DFT results

| Crystal | Space group | System | experiment | Functional | Remark | Result |
|---|---|---|---|---|---|---|
| BaMn2Se3 | Cmcm | - | - | r2SCAN+rVV10 | - | ratio of bulk modulus to shear modulus 1.91; compressional wave velocity 3.87 km s⁻¹; transverse wave speed c$_T$ 2.15 km s⁻¹; average sound speed v$_{avg}$ 2.39 km s⁻¹; Debye temperature (Θ$_D$) 245 K; minimum lattice contribution to the thermal conductivity 0.54 W m⁻¹ K⁻¹ |
| Mg2Ga | Cmcm | - | - | r²SCAN | - | ρ × λ (worst axis) 17.1 ×10⁻¹⁶ Ω m² |
| C$_7$H$_9$FO$_2$ | C2/c | - | - | r2SCAN+rVV10 | - | effective hole mass along a direction 2° from the a axis 1.4 m0; m*$_h$,b 13 m0; hole effective mass at 2° from the normal to the ab plane 20 m0 |
| Np$_2$KCs$_3$Se$_6$ | C2/m | Mössbauer hyperfine parameters of 237Np | - | r2SCAN+rVV10 | - | Np IS vs. NpAl$_2$ 1 mm/s |
| C10H7BrN2 | P21/c | - | volume = 11.02 Å³/atom (120 K, diffraction) | r2SCAN+rVV10 | - | V/N 10.6 Å³/atom |
| GaV$_{11}$ | Immm | - | - | r²SCAN | - | V/N 13.6 Å³/atom |
| InAuPtSc | F-43m | Mössbauer hyperfine parameters of 197Au | - | r²SCAN | - | electric quadrupole splitting at the gold nucleus 0.00 mm/s |
| AgRbH$_2$ | I-42d | - | - | r²SCAN | - | average QTAIM atomic volume of Rb 26.7 Å³; average QTAIM atomic volume of Ag 25.4 Å³; average QTAIM atomic volume of H 8.9 Å³ |
| NiSr$_2$SbN | P4/mmm | - | - | r²SCAN | - | 2p-projected electron count per N site in the occupied bands 4.5; E$_F$-referenced center of mass of the occupied N 2p partial DOS -3.85 eV |
| Hg$_2$Rh | P4/mmm | - | - | r²SCAN | metallic, and in good metals electrons carry most of the heat | ratio of bulk modulus to shear modulus 2.42; compressional wave velocity 3.53 km s⁻¹; transverse wave speed c$_T$ 1.82 km s⁻¹; average sound speed v$_{avg}$ 2.04 km s⁻¹; Debye temperature (Θ$_D$) 219 K; minimum lattice contribution to the thermal conductivity 0.52 W m⁻¹ K⁻¹ |
| MgIn6WO12 | P-1 | - | - | r2SCAN+U | - | largest sphere-integrated spin magnetic moment 0.95 μB |
| WMo3Fe8 | P3m1 | - | - | r²SCAN | - | V/N 13.0 Å³/atom |
| NaLi$_3$N$_4$H$_8$ | I-4 | - | - | r²SCAN | - | VB1–VB2 splitting 0.03 eV |
| Cu$_3$YPb$_2$Ba$_2$O$_8$ | P222$_1$ | - | - | r2SCAN shifted to the HSE06 gap | - | calculated onset–gap separation (E$_{onset}$ − E$_{gap}$) 0.02 eV; direct absorption edge (α = 10 μm⁻¹) 2.91 eV; α at 589 nm (direct transitions only) 1.8 per μm; theoretical maximum power conversion efficiency of a 0.5 μm thick solar cell from direct absorption 17.4 % |
| Cu$_2$K$_3$HP$_4$O$_{14}$ | P-1 | - | - | r²SCAN | - | electron effective mass m$_e$* along the a direction 7.5 m0 |
| Fe$_6$VSi | P4/mmm | - | - | r²SCAN | - | C$_{abs}$/V of a small sphere in water (400–700 nm) 12 μm²/μm³; C$_{abs}$/V of a small sphere in water (700–1350 nm) 3.9 μm²/μm³ |
| NpIBrF | R3m | - | - | r2SCAN+rVV10 | - | calculated E$_{gap}$ 1.87 eV |
| Al$_2$La$_2$Ge | Cmcm | - | - | r²SCAN | - | electronic density of states at the Fermi level N(E$_F$) 0.40 per eV per atom |
| Pt$_2$BaS$_3$ | P4$_1$2$_1$2 | - | - | r²SCAN | - | shear modulus 13.0 GPa; tensile modulus 36.7 GPa; Poisson's ratio σ 0.41; density 7.20 g/cm³; bulk modulus B 70.0 GPa; universal anisotropy factor A$_U$ 2.6 |
| PdFe$_2$Na$_3$O$_6$ | C2/m | - | - | r2SCAN+U | - | m*$_h$,b 15 m0; effective hole mass along a direction 4° from the a axis 19 m0 |
| PbAuNd | P6$_3$/mmc | - | - | r²SCAN | - | reflectance at a wavelength of 450 nm 47 %; reflectance at a wavelength of 550 nm 48 %; reflectance at a wavelength of 633 nm 54 %; reflectance at a wavelength of 650 nm 55 % |
| Sc3Ge7 | Cmmm | - | - | r²SCAN | - | C11 163 GPa; C12 49.7 GPa; C13 72.0 GPa; C22 131 GPa; C23 51.6 GPa; C33 143 GPa |
| Fe$_7$O$_2$F$_{14}$ | P-1 | - | - | HSE06 | - | calculated E$_{gap}$ 1.45 eV |
| Bi$_2$Pd$_3$Sb$_2$ | C2/m | - | - | r²SCAN | - | bare intraband plasma frequency ħω_p 4.92 eV; minimum principal-axis bare plasma energy ħω_p,min 4.43 eV; position of the lowest plasmon resonance 15.08 eV; Q$_{LSP}$ (−ε′/ε″) at 633 nm 0.58; solar absorptance of an opaque sample 32 %; daylight transmission at 10 nm thickness 22 % |